## Y2Ti4O11 (C2/c)
r²SCAN results
highest phonon frequency ω$_{max}$: 851 cm^-1
zone-center wavenumber ν$_{LO}$ of the highest longitudinal mode: 849 cm^-1
centroid of the phonon DOS: 380 cm^-1
Debye temperature θ$_D$ from the average phonon frequency: 730 K
largest gap in the vibrational density of states (VDOS): 0 cm^-1
zero-point energy (ZPE): 70.7 meV per atom

## NaBeAs (P6$_3$/mmc), calculated at 600 K
r²SCAN results
median heat-carrier speed in the least thermally conductive direction: 2.1 km s⁻¹
median phonon lifetime (heat-carrying modes, minimum-κ direction): 4.2 ps

## Ag2GeS3 (Cmc21)
r²SCAN results
mean on-site interatomic force constant (IFC) for Ag: 43 N/m
mean on-site interatomic force constant (IFC) for Ge: 230 N/m
mean on-site interatomic force constant (IFC) for S: 134 N/m

## lanthanum oxycarbonate (La$_2$O$_2$(CO$_3$)) (C2/c), electron carriers
r2SCAN + spin-orbit coupling results
(S²σ/τ)_max at T = 300 K: 11 ×10¹⁰ W/(m K² s)
(S²σ/τ)_max at T = 600 K: 21 ×10¹⁰ W/(m K² s)
(S²σ/τ)_max at T = 900 K: 26 ×10¹⁰ W/(m K² s)

## NaFe$_3$(SO$_4$)$_2$(OH)$_6$ (C2)
r2SCAN+U results
highest phonon frequency ω$_{max}$: 3604 cm^-1
zone-center wavenumber ν$_{LO}$ of the highest longitudinal mode: 3599 cm^-1
centroid of the phonon DOS: 727 cm^-1
Debye temperature θ$_D$ from the average phonon frequency: 1394 K
largest gap in the vibrational density of states (VDOS): 2300 cm^-1
zero-point energy (ZPE): 135.2 meV per atom

## Sc$_2$ZrF$_{11}$ (Ibam)
r²SCAN results
remark: has imaginary modes
frequency of the most unstable phonon mode: -31 cm^-1
highest phonon frequency ω$_{max}$: 655 cm^-1

## K2RuCl6 (C2/m)
HSE06 results
electronic part of the relative permittivity (ε$_{el}$): 3.43
refractive index n: 1.85
birefringence magnitude: 0.060
sub-gap reflectivity R: 0.089
electronic polarisability: 24.0 Å³ per formula unit

## rubidium barium phosphate (RbBaPO$_4$) (Pnma)
r²SCAN results
remark: without LO-TO splitting
top zone-centre optical mode: 1064 cm^-1

## Al$_2$BiSb (I$\bar{4}$2d)
r2SCAN+rVV10 results
remark: without LO-TO splitting
top zone-centre optical mode: 335 cm^-1

## C$_5$H$_5$BF$_4$KNO (Pbcm)
r2SCAN+rVV10 results
mean on-site interatomic force constant (IFC) for F: 212 N/m

## V$_3$AlC$_2$ (P6$_3$/mmc)
r²SCAN results
plasma energy ħω_p: 3.4 eV
v$_F$,rms: 0.33 ×10⁶ m/s
Fermi-level density of states g(E$_F$) summed over spin: 0.46 per eV per atom
EPC constant λ: 0.27
transport e-ph coupling strength (λ$_{tr}$): 0.33
λ$_{tr}$-weighted median phonon energy: 39 meV

## K2PdP2 (Cmcm)
r2SCAN+rVV10 results
V/N: 25.7 Å³ per atom
observed: volume 26.05 Å³/atom (diffraction)

## Sr(IO$_3$)$_2$·H$_2$O (C2/c), electron carriers
HSE06 + spin-orbit coupling results
thermopower at 900 K for a doping level of 1e+18 cm⁻³: -724 uV/K
thermopower at 900 K for a doping level of 1e+19 cm⁻³: -526 uV/K
thermopower at 900 K for a doping level of 1e+20 cm⁻³: -329 uV/K
thermopower at 900 K for a doping level of 1e+21 cm⁻³: -140 uV/K

## MgSnO3 (R3c), holes
HSE06 + spin-orbit coupling results
thermopower at 600 K for a doping level of 1e+18 cm⁻³: 844 uV/K
thermopower at 600 K for a doping level of 1e+19 cm⁻³: 645 uV/K
thermopower at 600 K for a doping level of 1e+20 cm⁻³: 447 uV/K
thermopower at 600 K for a doping level of 1e+21 cm⁻³: 253 uV/K

## Na2LiAlH6 (Fm-3m), holes
HSE06 + spin-orbit coupling results
(S²σ/τ)_max at T = 300 K: 14 ×10¹⁰ W/(m K² s)
(S²σ/τ)_max at T = 600 K: 40 ×10¹⁰ W/(m K² s)
(S²σ/τ)_max at T = 900 K: 75 ×10¹⁰ W/(m K² s)

## Ir$_3$Si$_2$ (P$\bar{3}$m1)
r²SCAN results
square root of the per-axis mean-square displacement (MSD) of Ir at 0 K: 0.027 Å
square root of the per-axis mean-square displacement (MSD) of Si at 0 K: 0.044 Å